First-principles data

Zn$_{4}$S$_{3}$Se in Pmc2$_{1}$, orthorhombic, gallium-for-zinc substitution (site 2 of 4), 1 in 16
functional: LDA
remark: doubtful: it includes the strain energy of another functional's geometry
energy of substitution: 1.37 eV

ZrHfSbAs in P6$_{3}$mc, hexagonal, niobium-for-zirconium substitution, 1 in 8
functional: PBEsol
electronic density of states near the Fermi level (within about 0.4 eV): 0.294 states/eV per atom

ZnFeTi$_{4}$ in P4/mmm, tetragonal
functional: PBEsol
a-axis lattice constant: 2.935 Å
length of lattice vector c: 10.22 Å
crystal density: 5.896 g/cm^3
average nearest-neighbor distance ⟨d$_{NN}$⟩: 2.640 Å
minimum distance between any two atoms: 2.535 Å

ZnMgSe$_{2}$(010) surface in Pmc2$_{1}$, orthorhombic, 7.1 Å film
functional: MS0
conduction band minimum below the vacuum level: 3.23 eV

SnNiBaGe$_{2}$ in I4mm, tetragonal
functional: SevenNet-0 (machine-learned potential)
remark: without LO-TO splitting
top zone-centre optical mode: 174 cm-1

BaAuO2 in P63/mmc
functional: mBEEF
remark: doubtful: a missing or small moment may come from starting with too little spin, or none
electronic density of states near the Fermi level (within about 0.2 eV): 1.653 states/eV per atom

BaSrSe2O6 in R-3, neutral H interstitial, 30-atom cell
functional: PBEsol
remark: doubtful: differences from other cells or methods may come from unequal k-meshes, smearings or other settings
largest atomic spin magnetic moment: 0.158 μB

Ga$_{2}$Cu$_{2}$NiPdZr$_{2}$ in P$\bar{4}$m2, tetragonal, neutral copper monovacancy (14-fold site), 32-atom cell, from the pure elements
functional: PBEsol
formation energy: 0.34 eV

Zr4N5 in C2/m
functional: r2SCAN+SOC
electronic density of states near the Fermi level (within about 0.4 eV): 0.202 states/eV per atom

dipotassium peroxide(110) surface in Cmce, orthorhombic, 7.2 Å film
functional: HISS
E$_{vac}$ − E$_{VBM}$: 3.77 eV

AlPt, slab model of the (110) surface, about 9 Å thick, with Ga for the outermost Al
functional: PBEsol
WF: 4.76 eV

ZnIrTaMg in F$\bar{4}$3m, cubic, copper-for-iridium substitution, 1 in 8
functional: PBEsol
energy of substitution: 2.05 eV

ZrTl$_{2}$Br$_{6}$ in C2/m, monoclinic
functional: ωB97X
computed maximum bandgap in the neighbourhood of the Fermi energy: 8.331 eV
computed energy separation between the highest filled and lowest empty states: 8.331 eV

plutonium(III) iodide in Cmcm, orthorhombic
functional: MVS
computed band-gap energy: 1.52 eV

GdBaO$_{3}$(10$\bar{1}$0) surface in R$\bar{3}$c, rhombohedral, 5.3 Å film
functional: r2SCAN
E$_{vac}$ − E$_{VBM}$: 4.77 eV

TiBaP$_{2}$ in P4/nmm, tetragonal
functional: TASK
electronic density of states near the Fermi level (within about 0.4 eV): 0.117 states/eV per atom

Cs2TlRuF6 in Fm-3m
functional: r2SCAN
a-axis lattice constant: 9.277 Å
crystal density: 5.701 g/cm^3
average nearest-neighbor distance ⟨d$_{NN}$⟩: 2.326 Å
minimum distance between any two atoms: 2.005 Å

Mn2ZnC in R3m, (11-20) surface, 7.0 Å film
functional: HSE06
electronic density of states near the Fermi level (within about 0.2 eV): 0.211 states/eV per atom
spin polarization near E$_{F}$: 16.34 %
largest atomic spin magnetic moment: 3.280 μB

H$_{6}$SeSBr$_{2}$ in R3m, rhombohedral
functional: vdW-DF3-opt1
remark: doubtful: it relaxed to a cell whose proportions differ from the given one's by over 8%
elastic constant C$_{44}$: 11.54 GPa
maximum zone-centre vibrational frequency of the computational cell: 2102 cm-1
Poisson's ratio (Hill): 0.291

magnesium orthogermanate in Fddd, orthorhombic
functional: vdW-DF2
hole effective mass m$_{h}$* harmonically averaged over directions: 1.558 m_0

Pd$_{2}$SrP$_{4}$ in I4/mmm, tetragonal
functional: MACE-MPA-0 (machine-learned potential)
volume: 20.0 Å³/atom

YSc6N7 in Immm
functional: SevenNet-0+D3(BJ) (machine-learned potential)
incompressibility: 197 GPa

Sn$_{2}$Rh$_{4}$YCa in P$\bar{6}$m2, hexagonal
functional: r2SCAN
a-axis lattice constant: 4.460 Å
length of lattice vector c: 9.165 Å
crystal density: 8.182 g/cm^3
average nearest-neighbor distance ⟨d$_{NN}$⟩: 2.744 Å
minimum distance between any two atoms: 2.652 Å

TaLuN$_{2}$O in Fmmm, orthorhombic
functional: HSE06
remark: doubtful
CBM effective mass: 0.37 m_0

In$_{4}$Rh$_{6}$NbTi in I4/mmm, tetragonal
functional: r2SCAN+rVV10
remark: doubtful: it includes the strain energy of another functional's geometry
formation energy referenced to the P4/mmm phases of TiRh$_{3}$In$_{2}$ and NbRh$_{3}$In$_{2}$: 18.29 meV per atom

NbZr$_{3}$Si$_{4}$C$_{8}$ in Pm, monoclinic, neutral silicon monovacancy (site 4 of 4), 32-atom cell
functional: HSE06
remark: doubtful: the average over energy may be far from the value at the Fermi level itself, and can even change the other way
electronic density of states near the Fermi level (within about 0.4 eV): 0.104 states/eV per atom

SnHgRbCs in Amm2, orthorhombic, neutral native mercury interstitial, 32-atom cell, from the pure elements
functional: MACE-MPA-0 (machine-learned potential)
formation energy: 0.23 eV

Ni$_{3}$PtCo$_{2}$(010) surface in Amm2, orthorhombic, 6.4 Å film
functional: PBEsol
WF: 4.74 eV

RbSSe₂Sn in P-1, #2, chlorine at the selenium position (Cl_Se) (5-fold site), 1 in 12
functional: PBEsol+D3(BJ)
remark: doubtful: it includes the strain energy of another functional's geometry
energy of substitution: -0.49 eV

CrAgO$_{3}$F in C2/m, monoclinic, nanosheet, 2 layers
functional: LDA
remark: doubtful
hole effective mass m$_{h}$* harmonically averaged over directions: 7.237 m_0

alpha-uranic oxide(10$\bar{1}$0) surface in P$\bar{3}$m1, trigonal, 13.0 Å film
functional: N12-SX
computed minimum vertical band gap: 3.709 eV
measured: bulk UO3 (P21): band gap 2.17 eV (experimental value quoted from Idriss)

Mo$_{5}$V$_{3}$ in Im$\bar{3}$m, cubic, neutral vanadium monovacancy, 32-atom cell
functional: PBEsol
electronic density of states near the Fermi level (within about 0.4 eV): 0.762 states/eV per atom